First-principles data

compound & space group & system & experimental value & method & remark & result \\
\hline
MgPbPt6O8 & Pm-3 & - & - & MACE-MPA-0 (machine-learned potential) & - & mean atomic volume 12.4 A^3/atom \\
perovskite MgGeO3 & Pnma & - & - & LAK & - & electron band mass 0.40 m_0 \\
In2AlN3 & C2/m & - & - & PET-OMat-S (machine-learned potential) & - & mean atomic volume 11.7 A^3/atom \\
Hf3NbC4 & Pm-3m & at 16 GPa & - & DFT (PBEsol) & - & mean atomic volume 11.3 A^3/atom \\
ScCo6InN2 & P4/mmm & - & - & DFT (PBEsol) & - & mean atomic volume 10.9 A^3/atom \\
In3GaP4 & P-43m & -1% uniaxial strain along [110] & - & MACE-MPA-0+D3(BJ) (machine-learned potential) & without LO-TO splitting & highest-frequency Γ mode without LO–TO splitting 331 cm-1 \\
cubic La2O3 & Ia-3 & - & La2O3 (C-form, Ia-3): optical gap = 5.6 eV (film, onset of strong absorption, UV absorption edge) & DFT (PBEsol) & - & calculated minimum vertical band gap 3.605 eV \\
CaSe2 & I4/mmm & +2% uniaxial strain along [001] & - & r²SCAN+rVV10 & without LO-TO splitting & highest-frequency Γ mode without LO–TO splitting 265 cm-1 \\
GeSc2Te4 & I-4m2 & - & - & PBE0 & - & calculated minimum vertical band gap 1.373 eV \\
Zn3WN4 & Pmc21 & - & - & MACE-MPA-0 (machine-learned potential) & - & E_f -0.16 eV atom⁻¹ \\
W2Fe4ZnSn & R-3m & spins ferromagnetic & - & DFT (PBE) & - & a 4.209 Å; lattice constant c 20.89 Å; volumetric mass density 12.04 g/cm3; average nearest-neighbor distance 2.501 Å \\
Fe2O3 & R-3c & +1.5% uniaxial strain along [1-100] & unstrained Fe2O3 (hematite (corundum type), R-3c): band gap = 2.0 eV (literature experiment) & DFT (PBE) & - & calculated E_gap 0.00 eV \\
hexagonal diamond Si & P6_3/mmc & +1% uniaxial strain along [1-100], other dimensions held & - & SCC-DFTB (tight binding) & - & lowest Γ-point phonon frequency excluding acoustic modes (imaginary reported as negative) 125.8 cm-1 \\
ZrBeSi & P6_3/mmc & +1.5% biaxial strain in the (10-10) plane & - & CHGNet 0.3.0 (machine-learned potential) & - & strain energy 3.262 meV atom⁻¹; mean in-plane stress (negative in compression) 2.387 GPa \\
rutile HfO2 & P42/mnm & - & HfO2 (phase not stated): band gap = 5.5 eV (approximate) & WC & - & calculated E_gap 3.80 eV \\
Pb2Hf2N3F3 & Pmmm & at 16 GPa & - & DFT (PBE) & - & a 3.927 Å; cell length b 4.122 Å; lattice constant c 8.449 Å; volumetric mass density 10.57 g/cm3; average nearest-neighbor distance 2.197 Å; distance from hafnium to the closest atom in its first coordination shell 1.991 Å \\